titanium (Ti) (Fm-3m, cubic) by SCAN => volume 17 Å³ per atom [lab value: Ti (P63/mmc): volume 17.66 Å³/atom (diffraction)]
Sr2CuO3 (Immm), -1.5% uniaxial strain along [010] by SevenNet-0 (machine-learned potential) => volume 15 Å³ per atom [lab value: unstrained Sr2CuO3 (Immm): volume 14.54 Å³/atom (diffraction)]
niobium monoarsenide (NbAs) (P-6m2, hexagonal) by DFT (PBEsol) => volume 17 Å³ per atom [lab value: NbAs (I41md): volume 17.39 Å³/atom (diffraction)]
Y2LuScO6 (R3), R3 order with 23% unlike pairs by SevenNet-l3i5 (machine-learned potential) => volume 14 Å³ per atom